Calculated properties

Compound & Symmetry & Functional & Remark & ΔHf [eV/atom] & measured \\
\hline
Ta4MoN4Cl4 & #156 & PET-MAD-S 1.6 (machine-learned potential) & doubtful: it includes the strain energy of another functional's geometry & -0.62 & - \\
Sn5Si3 & Cm & PET-OMat-S (machine-learned potential) & - & 0.15 & - \\
TiHfGe2Si2 & #5 & GGA-PBEsol & - & -0.55 & - \\
Bi8Se9 & R-3m & r²SCAN+D3(BJ) & - & -0.38 & formation enthalpy = -500 kJ/mol (powder, 298 K, EMF of concentration cells) \\
CsBr & #194 & PBE+D4+SOC & doubtful: it includes the strain energy of another functional's geometry & -1.89 & CsBr (Pm-3m): formation enthalpy = -400 kJ/mol (298 K) \\
Ti3ReS4Se4 & #187 & LDA & doubtful: it includes the strain energy of another functional's geometry & -0.94 & - \\
CsRbTiF6 & #156 & optB88-vdW & doubtful: it includes the strain energy of another functional's geometry & -3.48 & - \\
Sr2PbZrO6 & P4/mmm & revPBE & doubtful: it includes the strain energy of another functional's geometry & -2.29 & - \\
SnGeSSe & Pmc21 & LDA & - & -0.39 & - \\
LaLuY2O6 & #6 & SevenNet-0+D3(BJ) (machine-learned potential) & - & -3.62 & - \\
HfS2 & #186 & SCAN & doubtful: it includes the strain energy of another functional's geometry & -1.81 & - \\
Ni2Pt & #71 & GGA-PBE & doubtful: it includes the strain energy of another functional's geometry & -0.05 & - \\
In3GaSe2S2 & #156 & MACE-MPA-0+D3(BJ) (machine-learned potential) & - & -0.55 & - \\
CrTaO4 & #65 & GGA-PBEsol & doubtful: it includes the strain energy of another functional's geometry & -2.50 & - \\
Hf5Zr2C7 & #12 & MS2 & doubtful: it includes the strain energy of another functional's geometry & -0.98 & - \\
TiMo3Co8 & #115 & GGA-PBE & doubtful: it includes the strain energy of another functional's geometry & -0.03 & - \\
PbSnSTe & #59 & PW91 & doubtful: it includes the strain energy of another functional's geometry & -0.39 & - \\
HfNb2Fe3Ga6 & Immm & GGA-PBE & - & -0.32 & - \\
Hf2TiVO8 & #10 & WC & doubtful: it includes the strain energy of another functional's geometry & -3.05 & - \\
ordered Ca0.5Ba0.5H2 & #187 & LDA & - & -0.57 & - \\
Ba3ZrTi2O9 & #35 & GGA-PBE & doubtful: it includes the strain energy of another functional's geometry & -3.15 & - \\
InGa5As6 & #8 & PET-MAD-S 1.6 (machine-learned potential) & - & -0.41 & - \\
HfZrTi2Se8 & #21 & GGA-PBE & doubtful: it includes the strain energy of another functional's geometry & -1.03 & - \\
ordered Sn0.25Ge0.125Si0.625 & #8 & GGA-PBE & - & 0.13 & - \\
Na2Nb2O3Te3 & #160 & r²SCAN+D3(BJ) & doubtful: it includes the strain energy of another functional's geometry & -1.30 & - \\
SnIn2Se2Te2 & #160 & rev-vdW-DF2 & - & -0.36 & - \\
BaCaZr2O6 & #123 & GGA-PBEsol & - & -3.30 & - \\
Nb6InPb & #200 & MACE-MPA-0 (machine-learned potential) & - & 0.04 & - \\
Ge9C & #160 & revTPSS & doubtful: it includes the strain energy of another functional's geometry & 0.27 & - \\
3C-SiC & #216 & PW91 & doubtful: it includes the strain energy of another functional's geometry & -0.28 & formation enthalpy = -62.7 kJ/mol (3C, 298 K) \\
KSb2 & #12 & LDA & - & -0.27 & - \\
Pb2Ga & #139 & GGA-PBEsol & - & 0.05 & - \\